Computed values

compound, space group, system, experiment, method, mean atomic volume [Å³/atom]
SiH3F, No. 14, -, -, HSE06+D3, 14
Rh7Ag, No. 225, under biaxial strain of -2.4% in the (001) plane, -, vdW-DF3-opt2, 14
SrNb2O6, No. 162, -, SrNb2O6 (P21/c): volume 13.18 Å³/atom (diffraction), rSCAN, 14
MoCu2B4, No. 71, -, -, PET-OMat-S (machine-learned potential), 9
SrSn3Ti4O12, Amm2, at 12 GPa, -, r2SCAN meta-GGA, 12
Mo4S5Se2Te, No. 156, -, -, r2SCAN+D3(BJ), 19
In2AlN2As, No. 156, -, -, PET-OMat-S (machine-learned potential), 18
Sr2MgCd3Sb2Bi2, No. 8, -, -, DFT (PBEsol), 30